Computed values

| Crystal | Space group | System | Theory | Remark | Result | expt. |
|---|---|---|---|---|---|---|
| WSe$_{3}$ | No. 221 | - | GGA-PBEsol | - | ρ$_{calc}$ 6.002 g/cm^3; ⟨d$_{NN}$⟩ 2.441 Å; a-axis lattice constant 4.883 Å; ⟨d$_{NN}$⟩ (Se site, 2-fold coordination) 2.441 Å | - |
| CsInCl$_{4}$ | No. 137 | - | GGA-PBEsol | - | ρ$_{calc}$ 2.894 g/cm^3; ⟨d$_{NN}$⟩ 2.560 Å; a-axis lattice constant 7.159 Å; cell length c 8.722 Å; ⟨d$_{NN}$⟩ (In site, 4-fold coordination) 2.365 Å | - |
| Sn$_{2}$ZnSeTe$_{2}$ | No. 156 | - | GGA-PBE | - | ρ$_{calc}$ 5.734 g/cm^3; ⟨d$_{NN}$⟩ 2.836 Å; a-axis lattice constant 4.326 Å; cell length c 11.38 Å; ⟨d$_{NN}$⟩ (Zn site, 6-fold coordination) 3.059 Å | - |
| BaSrNb$_{2}$O$_{6}$ | No. 225 | - | GGA-PBEsol | - | ρ$_{calc}$ 6.354 g/cm^3; ⟨d$_{NN}$⟩ 2.190 Å; a-axis lattice constant 8.091 Å; ⟨d$_{NN}$⟩ (Nb site, 6-fold coordination) 2.023 Å | - |
| NbMnB | No. 189 | - | GGA-PBE | - | ρ$_{calc}$ 7.885 g/cm^3; ⟨d$_{NN}$⟩ 2.284 Å; a-axis lattice constant 6.127 Å; cell length c 3.084 Å; ⟨d$_{NN}$⟩ (Mn site, 12-fold coordination) 2.514 Å | - |
| VMoN$_{2}$ | No. 164 | - | GGA-PBE | - | ρ$_{calc}$ 7.753 g/cm^3; ⟨d$_{NN}$⟩ 2.098 Å; a-axis lattice constant 2.808 Å; cell length c 5.484 Å; ⟨d$_{NN}$⟩ (V site, 6-fold coordination) 2.072 Å | - |
| Ga$_{2}$AlNAs$_{2}$ | No. 44 | - | GGA-PBE | - | ρ$_{calc}$ 4.924 g/cm^3; ⟨d$_{NN}$⟩ 2.156 Å; a-axis lattice constant 3.721 Å; b lattice parameter 11.39 Å; cell length c 5.255 Å; ⟨d$_{NN}$⟩ (N site, 4-fold coordination) 2.033 Å | - |
| Sc$_{2}$InAlO$_{6}$ | No. 146 | - | LDA | - | ρ$_{calc}$ 5.086 g/cm^3; ⟨d$_{NN}$⟩ 1.964 Å; a-axis lattice constant 5.206 Å; cell length c 13.68 Å; ⟨d$_{NN}$⟩ (In site, 6-fold coordination) 2.173 Å | - |
| Mn$_{4}$GaAlC$_{4}$ | No. 12 | - | GGA-PBE | not the ground state | ρ$_{calc}$ 5.760 g/cm^3; ⟨d$_{NN}$⟩ 1.924 Å; a-axis lattice constant 5.205 Å; cell length c 7.490 Å; conventional unit-cell parameter β 100.0 deg; ⟨d$_{NN}$⟩ (C site, 2-fold coordination) 1.475 Å | - |
| CrSe | No. 194 | - | GGA-PBEsol | not the ground state | ρ$_{calc}$ 6.436 g/cm^3; ⟨d$_{NN}$⟩ 2.567 Å; a-axis lattice constant 3.675 Å; cell length c 5.778 Å; ⟨d$_{NN}$⟩ (Se site, 6-fold coordination) 2.567 Å | density 6.1 g/cm³ (hexagonal, 298 K), a = 3.71, c = 6.03 Å (NiAs type, 298 K) |
| W3Nb4 | R3m | - | GGA-PBEsol | - | ρ$_{calc}$ 12.78 g/cm^3; ⟨d$_{NN}$⟩ 2.736 Å; a-axis lattice constant 3.037 Å; cell length c 45.03 Å; ⟨d$_{NN}$⟩ (Nb site, 12-fold coordination) 2.919 Å | - |
| ordered Ti$_{0.5}$Zr$_{0.5}$N | No. 123 | - | GGA-PBEsol | - | ρ$_{calc}$ 6.477 g/cm^3; ⟨d$_{NN}$⟩ 2.197 Å; a-axis lattice constant 3.122 Å; cell length c 4.394 Å; ⟨d$_{NN}$⟩ (Ti site, 6-fold coordination) 2.204 Å | - |
| rhombohedral double perovskite Ba$_{2}$BiTaO$_{6}$ | - | under biaxial strain of +2.4% in the (10-10) plane | GGA-PBEsol | doubtful: the cells may differ in a second way, such as a distortion that only some of them made, so their differences needn't come from the stated change | ρ$_{calc}$ 7.918 g/cm^3; ⟨d$_{NN}$⟩ 2.182 Å; lattice strain perpendicular to the (10-10) planes -2.941 % | - |
| HfN | No. 186 | - | GGA-PBE | - | ρ$_{calc}$ 10.68 g/cm^3; ⟨d$_{NN}$⟩ 2.130 Å; a-axis lattice constant 3.490 Å; cell length c 5.676 Å; smallest separation between any hafnium atom and another atom 2.130 Å | HfN (Fm-3m): density 14 g/cm³ (theoretical density) |
| Sb$_{2}$S$_{3}$ | No. 62 | - | PBE+D3(BJ) | - | ρ$_{calc}$ 4.821 g/cm^3; ⟨d$_{NN}$⟩ 2.545 Å; a-axis lattice constant 11.16 Å; b lattice parameter 3.842 Å; cell length c 10.91 Å; avg. 1NN shell distance (S site) 2.652 Å | density 4.56 g/cm³ (stibnite), a = 11.282, b = 3.83, c = 11.225 Å (diffraction, on the paper's own axes) |
| HgMgC2O6 | R-3 | - | GGA-PBE | - | ρ$_{calc}$ 5.144 g/cm^3; ⟨d$_{NN}$⟩ 1.492 Å; a-axis lattice constant 4.898 Å; cell length c 16.08 Å; ⟨d$_{NN}$⟩ (Mg site, 6-fold coordination) 2.104 Å | - |
| MgCdCo$_{4}$O$_{6}$ | No. 156 | - | GGA-PBE | - | ρ$_{calc}$ 5.126 g/cm^3; ⟨d$_{NN}$⟩ 1.985 Å; a-axis lattice constant 3.293 Å; cell length c 16.16 Å; ⟨d$_{NN}$⟩ (Co site, 4-fold coordination) 1.986 Å | - |
| In$_{8}$N$_{7}$P | No. 8 | - | GGA-PBE | - | ρ$_{calc}$ 6.331 g/cm^3; ⟨d$_{NN}$⟩ 2.206 Å; a-axis lattice constant 24.61 Å; b lattice parameter 3.640 Å; cell length c 6.347 Å; conventional unit-cell parameter β 104.9 deg | - |
| Pb$_{2}$SnSeTe$_{2}$ | No. 164 | - | GGA-PBE | - | ρ$_{calc}$ 7.329 g/cm^3; ⟨d$_{NN}$⟩ 3.163 Å; a-axis lattice constant 4.525 Å; cell length c 11.08 Å; ⟨d$_{NN}$⟩ (Sn site, 6-fold coordination) 3.198 Å | - |
| CdRuAs$_{2}$ | No. 160 | - | GGA-PBEsol | - | ρ$_{calc}$ 6.548 g/cm^3; ⟨d$_{NN}$⟩ 2.398 Å; a-axis lattice constant 3.975 Å; cell length c 20.20 Å; ⟨d$_{NN}$⟩ (Cd site, 4-fold coordination) 2.626 Å | - |
| MgPbO2 | Amm2 | - | rev-vdW-DF2 | - | ρ$_{calc}$ 7.591 g/cm^3; ⟨d$_{NN}$⟩ 2.157 Å; a-axis lattice constant 3.095 Å; b lattice parameter 3.084 Å; cell length c 12.08 Å; ⟨d$_{NN}$⟩ (Pb site, 5-fold coordination) 2.537 Å | - |
| TiAlNb$_{5}$Ru$_{7}$ | No. 38 | - | GGA-PBE | - | ρ$_{calc}$ 9.556 g/cm^3; ⟨d$_{NN}$⟩ 2.668 Å; a-axis lattice constant 3.089 Å; b lattice parameter 4.420 Å; cell length c 31.74 Å; ⟨d$_{NN}$⟩ (Al site, 8-fold coordination) 2.684 Å | - |
| AlB7As8 | Pmm2 | - | r2SCAN+D3(BJ) | - | ρ$_{calc}$ 3.764 g/cm^3; ⟨d$_{NN}$⟩ 1.975 Å; a-axis lattice constant 3.437 Å; b lattice parameter 14.94 Å; cell length c 6.032 Å; avg. 1NN shell distance (As site) 1.979 Å | - |
| WReS$_{2}$Se$_{2}$ | No. 156 | - | PBE+D3(BJ) | - | ρ$_{calc}$ 8.954 g/cm^3; ⟨d$_{NN}$⟩ 2.441 Å; a-axis lattice constant 3.184 Å; cell length c 12.51 Å; ⟨d$_{NN}$⟩ (Re site, 6-fold coordination) 2.471 Å | - |
| InB$_{5}$N$_{4}$Sb$_{2}$ | No. 8 | - | rev-vdW-DF2 | doubtful: the cells may differ in a second way, such as a distortion that only some of them made, so their differences needn't come from the stated change | ρ$_{calc}$ 4.829 g/cm^3; ⟨d$_{NN}$⟩ 1.732 Å; a-axis lattice constant 15.54 Å; b lattice parameter 2.713 Å; cell length c 9.241 Å; conventional unit-cell parameter β 124.2 deg | - |
| AgF | No. 221 | under biaxial strain of -1% in the (001) plane | GGA-PBEsol | - | ρ$_{calc}$ 8.241 g/cm^3; ⟨d$_{NN}$⟩ 2.551 Å; shortest center-to-vertex distance in the F coordination polyhedron 2.551 Å; distance from F to its farthest first-shell neighbor 2.551 Å; lattice strain perpendicular to the (001) planes 1.306 % | unstrained AgF (rock salt (B1), Fm-3m): density 7.076 g/cm³ |
| R8 Ge | - | - | GGA-PBEsol | - | ρ$_{calc}$ 5.858 g/cm^3; ⟨d$_{NN}$⟩ 2.485 Å; a-axis lattice constant 9.864 Å; cell length c 5.864 Å; smallest separation between any germanium atom and another atom 2.485 Å | Ge (α, Fd-3m): density 5.32 g/cm³ |
| dhcp La | P63/mmc | - | GGA-PBEsol | - | ρ$_{calc}$ 6.739 g/cm^3; ⟨d$_{NN}$⟩ 3.617 Å; a-axis lattice constant 3.672 Å; cell length c 11.72 Å; ⟨d$_{NN}$⟩ (La site, 12-fold coordination) 3.645 Å | density 6.19 g/cm³ (α), a = 3.77, c = 12.131 Å (hexagonal, ABAC stacking, 293 K) |
| GaB$_{3}$N$_{3}$Sb | No. 25 | at a pressure of 2 GPa | rev-vdW-DF2 | - | ρ$_{calc}$ 4.475 g/cm^3; ⟨d$_{NN}$⟩ 1.591 Å; ⟨d$_{NN}$⟩ (Sb site, 3-fold coordination) 2.032 Å | - |
| Sn$_{2}$Hg$_{4}$Se$_{3}$Te$_{3}$ | No. 8 | - | GGA-PBEsol | - | ρ$_{calc}$ 8.856 g/cm^3; ⟨d$_{NN}$⟩ 2.873 Å; a-axis lattice constant 7.243 Å; b lattice parameter 12.55 Å; cell length c 7.246 Å; conventional unit-cell parameter β 109.2 deg | - |
| B$_{2}$Al$_{2}$Sb$_{3}$As | No. 160 | - | GGA-PBE | - | ρ$_{calc}$ 4.689 g/cm^3; ⟨d$_{NN}$⟩ 2.394 Å; a-axis lattice constant 3.981 Å; cell length c 39.93 Å; ⟨d$_{NN}$⟩ (B site, 4-fold coordination) 2.364 Å | - |
| AgGaO$_{2}$ | No. 122 | - | r²SCAN | - | ρ$_{calc}$ 6.395 g/cm^3; ⟨d$_{NN}$⟩ 1.983 Å; a-axis lattice constant 5.119 Å; cell length c 8.308 Å; ⟨d$_{NN}$⟩ (O site, 4-fold coordination) 2.116 Å | - |